Computed values

ordered BaHf0.5Zr0.5O3 in P4/mmm, no. 123, -0.8% (110) biaxial strain
functional: PET-MAD-S 1.6 (machine-learned potential)
volume: 14.5 Å³/atom

Cu
functional: DFT-r2SCAN
volume: 11.5 Å³/atom
measured: volume = 11.49 Å³/atom (180 K, diffraction)

ordered Cd0.75Zn0.25S in P3m1, no. 156, at the lattice parameters of Cd3ZnSe4
functional: PW91
computed E_gap: 0.82 eV

LaIr3GeSi in P6_3/mmc, no. 194
functional: DFT-PBEsol
ΔHf: -0.80 eV atom⁻¹

Pb2AsNbO6 in Amm2, no. 38
functional: DFT-PBE
volume: 16.3 Å³/atom

cubic SrF2 in Fm-3m, no. 225, 6 GPa
functional: DFT-PBE
volume: 15.5 Å³/atom
measured: SrF2 (Fm-3m) at ambient pressure: volume = 15.54 Å³/atom (diffraction)

Sc2InN3 in P4/mmm, no. 123, under uniaxial strain of +1.5% in the [001] direction
functional: DFT-r2SCAN
volume: 11.9 Å³/atom

CoNiGeSi in P4mm, no. 99
functional: DFT-PBE
average band velocity magnitude at EF: 3.607 10⁵ m/s

TiMoN2 in P6_3/mmc, no. 194, +1% (0001) biaxial strain
functional: PET-OMAD-S (machine-learned potential)
volume: 9.7 Å³/atom

Sc2GeSiO7 in Cm, on the lattice of In2GeSiO7
functional: r2SCAN+rVV10
computed minimum direct band gap: 4.935 eV

Fe in I4/mmm, no. 139
functional: DFT-PBE
volume: 10.9 Å³/atom
measured: Fe (Im-3m): volume = 11.78 Å³/atom (298 K, diffraction)

WTiO4 in Pnc2
functional: DFT-PBEsol
longest O bond length in the first coordination shell: 2.077 Å